First-principles data

crystal, symmetry, case, method, remark, result, observed
wurtzite ZnTe, "P63mc, #186", -, PET-MAD-S 1.6+D3(BJ) (machine-learned potential), -, volume 28.0 Å³/atom, volume = 27.59 Å³/atom (diffraction)
Mg2SO, Cmmm, -, MACE-MPA-0 (machine-learned potential), -, formation energy -1.98 eV atom⁻¹, -
ZrAuCd4, "P6/mmm, #191", in the ZrAuZn4 lattice, PET-OMAD-S (machine-learned potential), without LO-TO splitting, maximum zone-center phonon frequency (no LO-TO splitting) 304 cm-1, -
YLuNi2Sb2, "P-4m2, #115", "SL with (m, n) = (2, 2)", PET-OMat-S (machine-learned potential), -, mean phonon thermal conductivity κ_ph at a temperature of 300 K 5.139 W/(m·K); lattice thermal conductivity perpendicular to the c axis at 300 K 5.856 W/(m·K); c-axis lattice thermal conductivity at 300 K 3.707 W/(m·K); direction-averaged lattice contribution to the thermal conductivity at 300 K with every element isotopically pure 5.207 W/(m·K), -
YLuVAsO8, "I-4m2, #119", -, GGA-PBEsol, -, formation energy -2.77 eV atom⁻¹, -
Mn2FeGa, F-43m, -, r²SCAN, -, theoretical density 7.835 g/cm^3, -
SrSc2ZrO6, "P-3m1, #164", -, PET-OMAD-S (machine-learned potential), -, C44 51.64 GPa; polycrystalline Poisson's ratio ν (Hill average) 0.339; longitudinal sound speed in the polycrystalline material 6.892 km s⁻¹; polycrystalline transverse sound velocity 3.404 km s⁻¹; elastic Debye temperature θ_D 478.8 K, -
Cs2MgH4, I4/mmm, +1.6% uniaxial strain along [100], SevenNet-l3i5+D3(BJ) (machine-learned potential), -, volume 19.2 Å³/atom, unstrained Cs2MgH4 (Pnma): volume = 23.59 Å³/atom (diffraction)
WPt2Cu, P4/mmm, -, SG4, -, electronic DOS in a window of about ±0.2 eV centered on the Fermi energy 0.457 states/eV per atom; average band velocity magnitude at E_F 5.516 10⁵ m/s, -
Cs2AuCdI, P4/nmm, at 4 GPa, HSEsol+SOC, doubtful, electronic DOS in a window of about ±0.2 eV centered on the Fermi energy 0.241 states/eV per atom, -
TiPdB, "P-3m1, #164", -, r²SCAN, -, volume 12.1 Å³/atom, -
BaPt2As, "I-42d, #122", -1% uniaxial strain parallel to [110], HISS, -, volume 27.5 Å³/atom, -
IrSF, P3m1, at 4 GPa, r2SCAN+D3(BJ), -, lowest ω_opt(Γ) (< 0 if imaginary) 269.7 cm-1, -
CdHgVO4, "Cm, #8", -, r²SCAN, -, largest on-site spin moment 0.804 μ_B, -
Hf4PbSiAs6, "I-42m, #121", -, r²SCAN, without LO-TO splitting, maximum zone-center phonon frequency (no LO-TO splitting) 264 cm-1, -
Mn2NiGe, "P4/mmm, #123", -, PBEsol+DMFT, -, maximum long-time d-shell magnetic moment in the paramagnetic phase 3.140 μ_B; max. d-shell μ_inst 3.390 μ_B, -
AlB2PAs2, "Imm2, #44", -, r²SCAN, -, lattice constant a 3.520 Å; cell parameter along the b axis 10.56 Å; unit-cell edge length c 5.096 Å; theoretical density 4.024 g/cm^3; mean nearest-neighbour distance 2.075 Å; shortest Al nearest-neighbour distance 2.308 Å, -
Ba2NBr, "R-3m, #166", -, HSE, -, theoretical direct band gap 1.904 eV, -
GeSn5C2, R3m, -, r²SCAN, -, electronic DOS in a window of about ±0.2 eV centered on the Fermi energy 0.272 states/eV per atom, -
Ni5GeGa, "P4/mmm, #123", -, GGA-PBEsol, -, theoretical band-gap energy 0.00 eV, -
RuGa2, "Fddd, #70", under biaxial strain of -2% in the (100) plane, r2SCAN-L, -, strain energy 11.25 meV per atom; mean in-plane stress σ_∥ (positive = tensile) -7.801 GPa, -
Ag2TlBSe4, "I-4, #82", -, MACE-MPA-0 (machine-learned potential), -, lowest ω_opt(Γ) (< 0 if imaginary) 31.62 cm-1, -
Ca4Pd4ZnCd, "C2/m, #12", -, GGA-PBEsol, -, elastic Debye temperature θ_D 263.6 K, -
MgLa2SiO6, "I4/m, #87", under biaxial strain of -1.2% in the (001) plane, MACE-MPA-0 (machine-learned potential), -, strain energy 3.486 meV per atom; mean in-plane stress σ_∥ (positive = tensile) -4.219 GPa, -
TaNb3W2Zn2, I4mm, -, PET-OMat-S (machine-learned potential), -, polycrystalline transverse sound velocity 2.491 km s⁻¹; elastic Debye temperature θ_D 324.1 K, -
Ba2SrIn3Sn3H3, "R3, #146", -, mBEEF, -, formation energy -0.51 eV atom⁻¹, -
Ga4AlAsSb4, R3m, -, GGA-PBEsol, -, lowest ω_opt(Γ) (< 0 if imaginary) 33.19 cm-1; mean phonon thermal conductivity κ_ph at a temperature of 300 K 17.10 W/(m·K); lattice thermal conductivity perpendicular to the c axis at 300 K 18.38 W/(m·K); direction-averaged lattice contribution to the thermal conductivity at 300 K with every element isotopically pure 17.39 W/(m·K), -
Y2AgCu, P4/mmm, -, PET-MAD-S 1.6 (machine-learned potential), without LO-TO splitting, maximum zone-center phonon frequency (no LO-TO splitting) 167 cm-1, -
Sr2AuZn, R3m, -, PET-OMat-S (machine-learned potential), -, Hill-averaged shear modulus G_H 9.16 GPa; Young's modulus E in the Hill approximation 23.73 GPa; C11 51.00 GPa; C12 25.00 GPa; C13 9.06 GPa; C33 17.83 GPa, -
ZrFe4Pd, "F-43m, #216", -, PBEsol+SOC, -, magnetization M 1.43 Bohr magnetons per atom, -
Ba3Sr3P3ICl2, "Cm, #8", under biaxial strain of -3.6% in the (001) plane, PET-OMat-S (machine-learned potential), -, strain energy 17.36 meV per atom; mean in-plane stress σ_∥ (positive = tensile) -2.253 GPa, -
Pt6AuSb, Fm-3m, -, PET-OMat-S (machine-learned potential), -, longitudinal sound speed in the polycrystalline material 3.504 km s⁻¹; polycrystalline transverse sound velocity 1.189 km s⁻¹; elastic Debye temperature θ_D 158.2 K, -